DFT results

We ran PBEsol on ZnAlPS [R3m] and found that its atomic volume is 19.8 Å³ per atom.
When Hf₂Zr₂PtAu₃ [I4mm] is calculated with PBEsol, the atomic volume is 18.8 Å³ per atom.
We ran MACE-MPA-0 (machine-learned potential) on YPd5Al2 [I4/mmm] and found that its atomic volume is 16.1 Å³ per atom.
We ran rVV10 on CoI3 [R-3] and found that its atomic volume is 31.3 Å³ per atom.
When IrRhAl₄ [C2/m] is calculated with r²SCAN, the atomic volume is 14.0 Å³ per atom.
We ran PBEsol on Hf3Zn2Pb [P4/mmm] and found that its atomic volume is 19.2 Å³ per atom.
When La₄Ti₃O₁₂ [R-3] is calculated with r²SCAN, the atomic volume is 12.3 Å³ per atom. Experimentally, it has a volume of 12.33 Å³/atom (diffraction).
We ran r²SCAN on Mg₂Ni₃O₈ [C2/m] and found that its atomic volume is 9.6 Å³ per atom.
When Ba2PdO3 [Immm] is calculated with r²SCAN, the atomic volume is 17.5 Å³ per atom. As measured, it has a volume of 17.39 Å³/atom (diffraction).
When La₃Ag₂ [Fmmm] is calculated with MACE-MPA-0 (machine-learned potential), the atomic volume is 29.6 Å³ per atom.
We ran PBEsol on MnNi₃ [I4/mmm] (remark: not the ground state) and found that its atomic volume is 10.7 Å³ per atom. In experiments on MnNi3 (Pm-3m), the volume is 11.60 Å³/atom (diffraction).
When ScAu₈Ga₂ [P-1] is calculated with PBEsol, the atomic volume is 16.9 Å³ per atom.
When Na₄NiPtSe₄ [Cm] is calculated with r²SCAN, the atomic volume is 22.0 Å³ per atom.
When Mg₅CdS₆ [C2/m] is calculated with HSE06, the atomic volume is 18.0 Å³ per atom.
When Zr₃CoGe₂ [Pnma] is calculated with MACE-MPA-0 (machine-learned potential), the atomic volume is 18.3 Å³ per atom.
We ran r2SCAN+D3(BJ) on ordered GaSe₀.₅S₀.₅ [Cm] and found that its atomic volume is 23.1 Å³ per atom.
When Mg₃Y₂Sc [P4/mmm] is calculated with PET-OMAD-S (machine-learned potential), the atomic volume is 25.2 Å³ per atom.
We ran r2SCAN+D3(BJ) on PtCd₂Ag₂ [Cm] and found that its atomic volume is 17.3 Å³ per atom.
When VCu₂ [I4/mmm] is calculated with PBEsol, the atomic volume is 11.8 Å³ per atom.
We ran r²SCAN on Cs₂MgI₄ [I4/mmm] and found that its atomic volume is 46.7 Å³ per atom.
We ran PET-OMAD-S (machine-learned potential) on Ba₂Pt₂Ga₃Pb [P1] and found that its atomic volume is 24.2 Å³ per atom.
We ran HSE06 on Ga₂ScAlO₆ [R3] and found that its atomic volume is 9.9 Å³ per atom.
When Mg₄Pb₄Te₃SSe₄ [P1] is calculated with r²SCAN, the atomic volume is 26.7 Å³ per atom.
We ran r2SCAN+D3(BJ) on ordered InSe₀.₇₅S₀.₂₅ [Pm] and found that its atomic volume is 28.8 Å³ per atom.
When Cd₂HgTe₃ [Pmn2₁] is calculated with HSE06, the atomic volume is 35.3 Å³ per atom.
We ran PBEsol on AgAl [P4/mmm] and found that its atomic volume is 16.4 Å³ per atom. As measured, AgAl (R-3m) has a volume of 17.18 Å³/atom (diffraction).
When NbMoSe₄ [Pmma] is calculated with rVV10, the atomic volume is 22.0 Å³ per atom.
When Pd₂CuAl [I4/mmm] is calculated with PBEsol, the atomic volume is 13.4 Å³ per atom.
We ran MACE-MPA-0 (machine-learned potential) on W₃Mo₄ [C2/m] and found that its atomic volume is 15.8 Å³ per atom.
When AgRh₃Ni₄Pt [Cm] is calculated with r²SCAN, the atomic volume is 13.2 Å³ per atom.
We ran LDA on CaMg5Cu2 [Immm] and found that its atomic volume is 20.2 Å³ per atom.
We ran GFN1-xTB (tight binding) on GaAl₄As₄Sb [C2] and found that its atomic volume is 22.9 Å³ per atom.